Computed values

barium zirconium oxide (BaZrO$_3$) [I4/mcm] by PET-OMat-S+D3(BJ) (machine-learned potential) -> mean atomic volume 14.9 Å³/atom [observed: BaZrO3 (Pm-3m): volume 14.73 Å³/atom (diffraction)]
calcium lead fluoride Ca$_3$PbF$_8$ [Pm-3m], +0.8% biaxial strain in the (001) plane by r²SCAN -> mean atomic volume 14.5 Å³/atom